Computed values

Ta5W2 [C2/m], -1.5% biaxial strain in the (001) plane / SG4 / electronic DOS in a window of about ±0.2 eV centered on the Fermi energy: 0.906 states/eV per atom
POF [P2_1], uniaxial [001] strain of +2.4% / revM06 / calculated direct band gap: 7.411 eV
CO2 (carbon dioxide) [P4_2/mnm], at 0.5 GPa / r2SCAN+D3(BJ) (remark: doubtful: two programs disagree under rVV10) / atomic volume: 13.3 Å^3/atom; vs observed: CO2 (Pa-3) at ambient pressure: volume 14.82 Å³/atom (150 K, diffraction)
ScFeAl2 [Cmcm], FM state / DFT (PBEsol) / atomic volume: 15.6 Å^3/atom
PtNi4 [I4/mmm], FM state / hybrid DFT (HSE06) (remark: doubtful: the cell isn't fully relaxed) / electronic DOS in a window of about ±0.4 eV centered on the Fermi energy: 0.508 states/eV per atom / spin polarisation in the vicinity of the Fermi level: -57.10 % / highest spin magnetic moment among all atomic sites: 1.134 Bohr magnetons
Sr3Mg2Ag2As4 [P-3m1] / DFT (PBEsol) / single-crystal elastic constant C44: 35.07 GPa / Poisson's ratio (Voigt–Reuss–Hill average): 0.228 / longitudinal wave velocity of the polycrystalline aggregate: 4.466 km/s / vt (polycrystal): 2.652 km/s / Debye temperature from elastic constants: 301.3 K
thiourea (thiocarbamide) [Pnma], at 3 GPa / r2SCAN+D3(BJ) / a: 6.781 Å / unit cell dimension b: 8.034 Å / lattice parameter c: 5.265 Å / calculated density: 1.763 g/cm³ / nearest-neighbor distance averaged over all atoms: 1.140 Å / shortest N–X distance (X in the first shell): 1.012 Å; vs observed: CH4N2S (Pnma): a = 7.657, b = 8.588, c = 5.485 Å (diffraction, on the paper's own axes)
RbNiO6I [P312], at 4.5 GPa / PBEsol+U / atomic volume: 14.1 Å^3/atom